DFT results

hexagonal NaAgS (P63/mmc, #194) / LDA / V/N: 18.9 Å³/atom
orthorhombic Ti4MgCd (Cmmm, #65) / PBEsol / density: 5.102 g/cc / mean NN distance: 2.777 Å / average nearest-neighbor distance around Mg (CN = 4): 2.803 Å / average nearest-neighbor distance around Cd (CN = 4): 2.803 Å
orthorhombic ZrMoW2N2 (Amm2, #38) / MACE-MPA-0 (machine-learned potential) / formation energy per atom: -0.41 eV atom⁻¹
trigonal SrRu2O6 (P-31m, #162), (0001) plane strained biaxially by -4.5% / LDA (VWN) / calculated energy band gap: 0.00 eV [experiment: unstrained SrRu2O6 (P-31m): band gap = 0.4 eV (single crystal, 10 K, Ru L3 RIXS)]
cubic BaIn2O4 (Fd-3m, #227), at 4.5 GPa / PBEsol (remark: without LO-TO splitting) / ω_max(Γ): 605 1/cm
monoclinic Ca5AsP7 (Cm, #8) / r²SCAN / a-axis length: 6.955 Å / lattice parameter b: 11.93 Å / lattice parameter c: 7.513 Å / density: 2.758 g/cc / mean NN distance: 2.460 Å / ∠(a, c) of the conventional cell: 108.1 °
η-Mn3N2 (I4/mmm), -1.5% biaxial strain in the (001) plane / TM / near-Fermi-level density of states (DOS, window half-width ≈ 0.4 eV): 0.483 states/eV per atom / maximum atom-resolved spin moment: 3.268 μ_B [experiment: unstrained Mn3N2 (I4/mmm): ordered moment = 3.4 μB (for Mn, 11 K, neutron powder diffraction)]
trigonal BaLaPd2P2 (P-3m1, #164), at 3 GPa / PBEsol (remark: without LO-TO splitting) / ω_max(Γ): 308 1/cm
cubic LiScRhAs (F-43m, #216) / r²SCAN / density: 6.476 g/cc / mean NN distance: 2.674 Å / a-axis length: 6.176 Å / average distance from the As site to its 8 nearest neighbors: 2.674 Å
MgMoS4 (P2/c) / PET-OMAD-S (machine-learned potential) / lowest zone-centre optic mode frequency (negative when imaginary): 42.17 1/cm
hexagonal LiICl2 (P63/mmc, #194) / r²SCAN / electron effective mass: 0.55 m_0
cubic V2MoCr (Fm-3m, #225), +0.75% strain applied along the [110] axis / HISS / near-Fermi-level density of states (DOS, window half-width ≈ 0.2 eV): 0.646 states/eV per atom / average electron speed at the Fermi level: 6.278 10⁵ m/s / strain energy: 15.11 meV/atom / uniaxial stress σ (positive in tension): -4.849 GPa